First-principles data

LaCuO2 in P63/mmc / r²SCAN, quasi-harmonic to first order / thermal expansion coefficient along the c axis at 300 K calculated with r2SCAN: 3.6 ×10⁻⁶ K⁻¹
tetragonal Al₂GeTe in I-42d, #122 / r²SCAN+rVV10, quasi-harmonic to first order / thermal expansion coefficient along the c axis at 300 K calculated with r2SCAN: 4.9 ×10⁻⁶ K⁻¹
2H-CuAlO2 in P63/mmc / r²SCAN, quasi-harmonic to first order / thermal expansion coefficient along the c axis at 300 K calculated with r2SCAN: 2.1 ×10⁻⁶ K⁻¹; vs expt.: CuAlO2 (delafossite, R-3m): linear thermal expansion coefficient = 4.1 10⁻⁶/K (along c)
hexagonal Ba₃GaN₃ in P6₃/m, #176 / r²SCAN, quasi-harmonic to first order / thermal expansion coefficient along the c axis at 300 K calculated with r2SCAN: 16.0 ×10⁻⁶ K⁻¹
tetragonal Zn₃GeP₂Se₂ in P-4m2, #115 / r²SCAN+rVV10, quasi-harmonic to first order / thermal expansion coefficient along the c axis at 300 K calculated with r2SCAN: 7.5 ×10⁻⁶ K⁻¹
LaTaO4 in Cmc21 / r²SCAN, quasi-harmonic to first order / thermal expansion coefficient along the c axis at 300 K calculated with r2SCAN: 1.8 ×10⁻⁶ K⁻¹; vs expt.: LaTaO4 (layered perovskite): linear thermal expansion coefficient = 5.33 10⁻⁶/K (dilatometry)
monoclinic LaNbO₄ in P2₁/c, #14 / r²SCAN, quasi-harmonic to first order / thermal expansion coefficient along the c axis at 300 K calculated with r2SCAN: 5.0 ×10⁻⁶ K⁻¹; vs expt.: LaNbO4 (C2/c): linear thermal expansion coefficient = 16 10⁻⁶/K (polycrystal, 100% dense, 323 to 773 K, dilatometry)
orthorhombic TbB₃O₆ in Ibam, #72 / r²SCAN, quasi-harmonic to first order / thermal expansion coefficient along the c axis at 300 K calculated with r2SCAN: 2.3 ×10⁻⁶ K⁻¹